Task: estimate the sX-LDA result for scandium oxysulfide (P-3m1) (under biaxial strain of +3% in the (0001) plane).
Answer: computed band gap 3.11 eV

Task: estimate the DD-PBE0 result for ordered Mg0.5Hg0.5S (R-3m).
Answer: computed band gap 2.61 eV

Task: estimate the DFT-LDA result for BeZnPb2SbPAs2 (P1).
Answer: computed band gap 0.00 eV

Task: estimate the DD-r2SCANH result for ZrSi5C6 (R3).
Answer: computed band gap 2.10 eV

Q: What does r2SCAN meta-GGA give for Sr2Hf3S8 (C2/m) (at 2 GPa)?
A: The computed band gap is 2.00 eV.

Q: What does LDA+SOC give for Zr3In2Al (P4/mmm)?
A: The computed band gap is 0.00 eV.

Q: What does MS1 give for TiCu3 (Pm-3m)?
A: The computed band gap is 0.00 eV.

Q: What does HSE06 hybrid DFT give for ordered In0.2Ga0.8P0.2As0.8 (R3m) (pressure: 2 GPa)?
A: The computed band gap is 1.07 eV.

Q: What does MS2 give for Cs2Ag2TiTe4 (C222)?
A: The computed band gap is 1.12 eV.

In the lab, AgInSe2 (I-42d) shows a band gap of 1.2 eV (powder, optical band gap).
Task: estimate the HSE06 hybrid DFT result for silver indium selenide (R3m).
Answer: computed band gap 0.00 eV

Task: estimate the evGW@r2SCAN result for ordered In0.4Al0.6N (R3m) (pressure: 10 GPa).
Answer: computed band gap 2.56 eV

As measured, InN (zincblende, F-43m) at ambient pressure has a band gap of 0.61 eV (direct).
Q: What does HSE06 hybrid DFT give for zinc-blende indium nitride (pressure: 5 GPa)?
A: The computed band gap is 0.66 eV.